Simulation summary

With DFT (PBEsol), we obtain for substitutional N on the O site in CeRuPO (space group P4/nmm, #129) (12.5% N-doped) a lattice constant a of 3.973 Å, a lattice constant c of 7.861 Å, a mean distance from the doped site to its 4 nearest neighbours of 2.276 Å and a change in volume per atom of 0.112 %.
Calculations on TaSiC2 (space group P6_3mc, #186) with DFT (PBEsol) yield a lattice constant a of 3.191 Å and a lattice constant c of 11.04 Å.
With r2SCAN meta-GGA, we obtain for ordered HgS0.5Se0.5 (space group P-4m2, #115) a lattice constant a of 4.288 Å and a lattice constant c of 6.068 Å.
With DFT (PBEsol), we obtain for TaWMo (space group Fmm2, #42) a lattice constant a of 3.175 Å, a lattice constant b of 4.538 Å, a lattice constant c of 13.41 Å, a density of 15.83 g/cm³, a mean distance to the nearest neighbour of 2.713 Å and a shortest distance between two atoms of 2.688 Å.
With DFT (PBE), we obtain for VReSi4 (space group C2/m, #12) a lattice constant a of 8.349 Å, a lattice constant b of 3.165 Å, a lattice constant c of 6.367 Å, a density of 7.458 g/cm³, a mean distance to the nearest neighbour of 2.549 Å and a β of the conventional cell of 112.3 °.
Calculations on substitutional Ge on the Ga site in InGaSe3 (space group R3c, #161) (12.5% Ge-doped) with DFT (PBE) yield a lattice constant a of 6.813 Å, a lattice constant c of 18.40 Å, a mean distance from the doped site to its 6 nearest neighbours of 2.725 Å and a change in volume per atom of 0.541 %.
With DFT (PBE), we obtain for substitutional Lu on the Hf site in tetragonal HfO2 (1 out of 8) a lattice constant a of 3.625 Å.
Calculations on substitutional Cu on the Au site in δ-AuSn (space group P6_3/mmc, #194) (6.25% Cu-doped) with DFT-LDA yield a lattice constant a of 4.287 Å, a lattice constant c of 5.470 Å, a mean distance from the doped site to its 8 nearest neighbours of 2.725 Å and a change in volume per atom of -1.178 %.
With DFT (PBE), we obtain for substitutional S on the As site in Ga3BAs4 (space group P-43m, #215) (1 out of 16) a lattice constant a of 5.536 Å, a mean distance from the doped site to its nearest neighbour of 2.087 Å and a change in volume per atom of 0.231 %.
With r2SCAN meta-GGA, we obtain for MoW2N3 (space group P31c, #159) a lattice constant a of 4.963 Å and a lattice constant c of 5.742 Å.
Calculations on substitutional Hg on the In site in Sc2InN3 (space group P-3m1, #164) (+3% (0001) biaxial strain ({111} of the parent cubic lattice), 1 out of 4 replaced) with DFT-LDA yield a lattice constant a of 3.287 Å, a lattice constant c of 7.576 Å, a mean distance from the doped site to its 6 nearest neighbours of 2.398 Å and a change in volume per atom of 0.114 %.
Calculations on Ge7Si5 (space group R3, #146) with r2SCAN meta-GGA yield a lattice constant a of 6.787 Å and a lattice constant c of 19.43 Å.
With r2SCAN meta-GGA, we obtain for InGaAlAs3 (space group Imm2) a lattice constant a of 4.106 Å, a lattice constant b of 4.112 Å and a lattice constant c of 17.48 Å.
With r²SCAN+D3(BJ), we obtain for substitutional Ta on the W site in ordered W0.5Mo0.5Se2 (space group P-6m2, #187) (1 out of 4) a lattice constant a of 3.324 Å, a lattice constant c of 12.93 Å, a mean distance from the doped site to its 6 nearest neighbours of 2.559 Å and a change in volume per atom of 0.591 %.
Calculations on Na5C3N6 (space group Im-3m, #229) with DFT (PBE) yield a lattice constant a of 7.264 Å.
With r2SCAN meta-GGA, we obtain for a two-dimensional (2D) nanosheet of ZnPbCl6 a lattice constant a of 6.366 Å, a mean distance to the nearest neighbour of 2.478 Å, a height between the outermost atoms of 2.880 Å and a mean distance from Pb to its 6 nearest neighbours of 2.551 Å.
With DFT (PBEsol), we obtain for AgS (space group C2/c, #15) a lattice constant a of 6.054 Å, a lattice constant b of 4.228 Å, a lattice constant c of 6.200 Å, a density of 6.114 g/cm³, a mean distance to the nearest neighbour of 2.412 Å and a β of the conventional cell of 106.7 °.
With r2SCAN meta-GGA, we obtain for B1 GeC a lattice constant a of 4.344 Å.
With DFT (PBEsol), we obtain for substitutional Sc on the Nb site in TaNbC (space group P3m1, #156) (1 out of 9) a lattice constant a of 3.107 Å, a lattice constant c of 4.946 Å, a mean distance from the doped site to its 3 nearest neighbours of 2.253 Å and a change in volume per atom of 0.583 %.
With DFT (PBE), we obtain for In3GaN2As2 (space group Cmm2) a lattice constant a of 7.573 Å, a lattice constant b of 7.863 Å, a lattice constant c of 5.554 Å, a density of 5.946 g/cm³, a mean distance to the nearest neighbour of 2.236 Å and a mean distance from In to its 2 nearest neighbours of 2.280 Å.
Calculations on Al (space group I4/mmm, #139) with r2SCAN meta-GGA yield a lattice constant a of 2.824 Å and a lattice constant c of 3.990 Å.
With DFT (PBEsol), we obtain for Ga4Al3As6Sb (space group I-4m2) a lattice constant a of 4.064 Å and a lattice constant c of 40.13 Å.
With rVV10, we obtain for substitutional Cl on the S site (site 5 of 5) in ordered Zr0.75Ti0.25S1.25Se0.75 (space group P3m1, #156) (6.67% Cl-doped) a lattice constant a of 3.703 Å, a lattice constant c of 23.76 Å, a mean distance from the doped site to its 3 nearest neighbours of 2.731 Å and a change in volume per atom of 0.641 %.
Calculations on substitutional As on the Pb site (6-fold site) in Pd3Pb2S2 (space group R-3m, #166) (12.5% As-doped) with DFT (PBEsol) yield a lattice constant a of 5.968 Å, a lattice constant c of 13.51 Å, a mean distance from the doped site to its 6 nearest neighbours of 2.647 Å and a change in volume per atom of -1.325 %.
Calculations on LiNbO3-type ZnGeO3 (space group R3c, #161) with DFT (PBEsol) yield a lattice constant a of 5.031 Å, a lattice constant c of 13.08 Å, a density of 6.463 g/cm³, a mean distance to the nearest neighbour of 1.899 Å and a shortest distance between two atoms of 1.880 Å.
With DFT (PBE), we obtain for substitutional Al on the Hg site in ordered Cd0.5Hg0.5Se (space group Pmn2_1, #31) (12.5% Al-doped) a lattice constant a of 4.419 Å, a lattice constant b of 8.746 Å, a lattice constant c of 6.212 Å, a mean distance from the doped site to its 4 nearest neighbours of 2.457 Å and a change in volume per atom of -0.684 %.
Calculations on Hf2CSn MAX phase with r2SCAN meta-GGA yield a lattice constant a of 3.333 Å and a lattice constant c of 14.36 Å. Experiment gives it a = 3.32, c = 14.388 Å.
Calculations on Sb substituting for S (site 2 of 3) in Cd5ZnS5Se (space group P2) (1 in 10) with DFT (PBEsol) yield a lattice constant a of 5.754 Å, a lattice constant b of 5.756 Å, a lattice constant c of 9.410 Å, a mean distance from the doped site to its 4 nearest neighbours of 2.716 Å and a change in volume per atom of 2.451 %.
With DFT (PBE), we obtain for cubic CsCdCl3 (space group Pm-3m, #221) a lattice constant a of 5.327 Å, a density of 3.864 g/cm³, a mean distance to the nearest neighbour of 2.884 Å and a mean distance from Cd to its 6 nearest neighbours of 2.663 Å. Experimentally, it has a = 5.2 Å (diffraction). Experimentally, CsCdCl3 (P63/mmc) has a density of 3.96 g/cm³ (single crystal, measured density).
With r2SCAN meta-GGA, we obtain for hcp Zr a lattice constant a of 3.247 Å and a lattice constant c of 5.151 Å. Experiment gives Zr (P63/mmc) a = 3.231, c = 5.146 Å (α, hexagonal).
Calculations on substitutional Cl on the N site in NbN (space group P-3m1, #164) (1 out of 18) with r2SCAN meta-GGA yield a lattice constant a of 2.947 Å, a lattice constant c of 5.906 Å, a mean distance from the doped site to its 6 nearest neighbours of 2.427 Å and a change in volume per atom of 2.504 %.
With DFT (PBEsol), we obtain for substitutional P on the C site (site 2 of 2) in Si4C3Ge (space group P-4m2, #115) (1 out of 12) a lattice constant a of 3.248 Å, a lattice constant c of 9.699 Å, a mean distance from the doped site to its 4 nearest neighbours of 2.220 Å and a change in volume per atom of 3.607 %.